| crystal | symmetry | case | theory | remark | result | measured |
|---|---|---|---|---|---|---|
| monoclinic TiSn$_{2}$Se$_{6}$ (titanium tin selenide) | C2/m | -3.6% uniaxial strain parallel to [010] | DFT-LDA | without LO-TO splitting | highest optical phonon frequency at Γ 269 cm^-1 | - |
| NbV2Si6 | C222 | - | PET-OMat-S (machine-learned potential) | - | formation energy per atom -0.48 eV atom⁻¹ | - |
| monoclinic K$_{3}$Mg$_{2}$BiO$_{6}$ (potassium magnesium bismuth oxide) | C2/m | - | DFT-LDA | doubtful: it includes the strain energy of another functional's geometry | formation energy per atom -1.91 eV atom⁻¹ | - |
| rock-salt CaTe | Fm-3m | - | r2SCAN meta-GGA | - | volume per atom 32.6 Å3/atom | volume = 31.93 Å³/atom (diffraction) |
| trigonal CsHgInF$_{6}$ (cesium mercury indium fluoride) | P312 | - | DFT-LDA | - | volume per atom 20.2 Å3/atom | - |
| tetragonal intermetallic Hf$_{5}$Pt$_{3}$ | P-4m2 | - | DFT (PBEsol) | - | volume per atom 18.2 Å3/atom | - |
| rhombohedral MgSi$_{2}$ (magnesium silicide) | R-3m | using the MgGe$_{2}$ cell parameters | DFT (PBEsol) | - | basal-plane ρλ 22.43 10⁻¹⁶ Ω m²; (ρλ)_c 12.08 10⁻¹⁶ Ω m² | - |
| hexagonal intermetallic Ti$_{2}$PtPdGa$_{2}$ | P-6m2 | external pressure of 16 GPa | WC | - | density of electronic states g(E) within roughly 0.2 eV on either side of the Fermi level 0.571 states/eV per atom | - |
| trigonal KLaBaF$_{6}$ (potassium lanthanum barium fluoride) | P3 | - | DFT (PBEsol) | without LO-TO splitting | highest optical phonon frequency at Γ 387 cm^-1 | - |
| orthorhombic intermetallic Hf$_{2}$ZrIn$_{3}$ | Cmmm | - | OFR2 | - | density of electronic states g(E) within roughly 0.2 eV on either side of the Fermi level 0.591 states/eV per atom | - |
| tetragonal BaRh$_{2}$GeP | I4mm | - | PET-OMAD-S (machine-learned potential) | - | bulk elastic modulus 77 GPa | - |
| monoclinic K$_{4}$SnGeSe$_{2}$Te$_{2}$ | Pm | - | r2SCAN meta-GGA | - | static dielectric constant 13.3 | - |
| SrC$_{2}$-I | - | +0.5% (100) biaxial strain | DFT (PBEsol) | without LO-TO splitting | highest optical phonon frequency at Γ 1857 cm^-1 | unstrained SrC2 (I4/mmm): highest zone-centre phonon = 1850 cm⁻¹ (powder) |
| trigonal RbLiSnCl$_{6}$ (rubidium lithium tin chloride) | P312 | +1.6% (0001) biaxial strain | HSE06 hybrid DFT | - | computed band gap 4.44 eV | - |
| hexagonal WS$_{2}$O | P6/mmm | - | DFT-LDA | - | C33 447.5 GPa; C44 32.77 GPa; highest Gamma-point phonon wavenumber of the calculated cell 668.8 cm^-1; Poisson's ratio from the Hill-averaged bulk and shear moduli 0.251; longitudinal sound velocity v$_{l}$ (polycrystalline) 6.340 km s⁻¹; S-wave velocity of the polycrystalline material 3.654 km s⁻¹ | - |
| tetragonal intermetallic YPdAl$_{5}$ | P4/mmm | using the YNiAl$_{5}$ cell parameters | r2SCAN meta-GGA | - | average nearest-neighbor distance ⟨d$_{NN}$⟩ 2.628 angstrom; ⟨d$_{NN}$⟩ (Pd site, 8-fold coordination) 2.511 angstrom | - |